Calculated properties

revTPSS gives barium tungsten antimonide (BaWSb₂) (I4/mmm, No. 139) a density of states within about 0.2 eV of the Fermi level of 0.461 states/eV per atom.
HSE06 predicts that V4GaS8 (F-43m) (+2.4% uniaxial strain along [001]) has a largest spin moment on one atom of 1.439 μB. In experiments on V4GaS8 (R3m), the ordered moment is 0.3 μB (for V, the larger of two sites' moments, at 1.5 K, by neutron diffraction, on a powder).